Computed values

| Crystal | Symmetry | Theory | Volume per atom [A^3/atom] | observed |
|---|---|---|---|---|
| Cu2CdSnTe2S2 | Fmm2 | r2SCANh | 25.4 | - |
| Mg2PtSi | P63/mmc | r2SCAN | 16.9 | volume = 16.73 Å³/atom (diffraction) |
| CuZnGaSe3 | I-42d | r2SCAN | 22.1 | - |
| ThCu2 | P6/mmm | r2SCAN+rVV10 | 18.9 | volume = 19.02 Å³/atom (diffraction) |